compound	space group	system	lab value	theory	remark	result
GeIn3SbSe7	P3m1	-	-	r²SCAN	doubtful: it includes the strain energy of another functional's geometry	formation energy from the elements -0.47 eV per atom
wurtzite cadmium telluride	-	uniaxially strained by -0.5% along [0001]	unstrained CdTe (F-43m): volume 34.01 Å³/atom (diffraction)	PBE+D3(BJ)	-	volume 34.9 Å³ per atom
TeO3	R-3c	+3.38% shear strain between [0001] and [11-20]	-	MACE-MPA-0+D3(BJ) (machine-learned potential)	-	wavenumber of the lowest-lying optical phonon at the Brillouin zone centre (negative if imaginary) 209.9 1/cm
2H-silicon carbide	P63mc	-	band gap 3.3 eV (2H)	PBEsol	-	computed electronic band gap 2.15 eV
ordered W0.75Mo0.25Si2	C2/m	-	-	LDA	doubtful: it includes the strain energy of another functional's geometry	formation energy from the elements -0.47 eV per atom
ordered Ta0.5Nb0.5O2	Cmmm	P = 5 GPa	-	PBE	-	computed electronic band gap 0.00 eV
Al2NP	R3m	(0001) biaxial strain, ε∥ = +3%, ε⊥ = 0	-	PBEsol	-	wavenumber of the lowest-lying optical phonon at the Brillouin zone centre (negative if imaginary) 150.6 1/cm
AlGa2InP4	P-4m2	ε = +4.5% along [001], all other strain components zero	-	PBE	-	computed electronic band gap 1.17 eV
ZnMn	Pm-3m	-	Mn0.50Zn0.50 (alloy, β1, CsCl type, Pm-3m): ordered moment 3.4 μB (for Mn, canted, total Mn moment, neutron diffraction)	PBEsol	-	D(E) averaged from about 0.2 eV below to about 0.2 eV above EF 0.517 states/eV per atom; average band velocity magnitude at EF 3.066 10⁵ m/s; largest local spin magnetic moment μ_spin 2.766 μB
Sn2GeSeTe2	P-3m1	-	-	SCAN	-	wavenumber of the lowest-lying optical phonon at the Brillouin zone centre (negative if imaginary) -78.70 1/cm
GaCuSSe	Ama2	-	-	PBE	-	formation energy from the elements -0.49 eV per atom
ZrHfSr2O6	Fm-3m	-	-	WC	-	hole effective mass (harmonic mean over directions) 1.216 mₑ
HgZn2MgSe4	Pmm2	+1% (001) biaxial strain	-	r²SCAN	without LO-TO splitting	highest optical phonon frequency at Γ 304 1/cm
rock-salt LaSe	Fm-3m	-	volume 27.82 Å³/atom (diffraction)	PBEsol	-	volume 27.3 Å³ per atom
Si3TiO8	Cmmm	-	-	PBE	-	effective mass of electrons 0.66 mₑ
CaMgO2	P3m1	-	-	PBEsol	-	effective mass of electrons 0.47 mₑ